Computed values

## WMoSe2Te2 (Pm), Fe substituting for Mo, 1 in 4
DFT-LDA results
total spin moment per cell: 1.977 Bohr magnetons
largest single-site spin moment (m_max): 1.389 Bohr magnetons

## β-disodium disulfide
SevenNet-l3i5 (machine-learned potential) results
volume per atom: 23 A^3/atom
lab value: NaS (R-3m): volume = 26.23 Å³/atom (diffraction)

## tetragonal In3GaTe4 (I-42m)
HSEsol results
theoretical direct band gap: 0.282 eV

## cubic elemental magnesium (Mg) (Fm-3m), (001) face, film 15.8 angstroms in thickness
GGA-PBE results
vacuum work function: 3.6 eV
lab value: Mg (hcp, P63/mmc): work function = 3.66 eV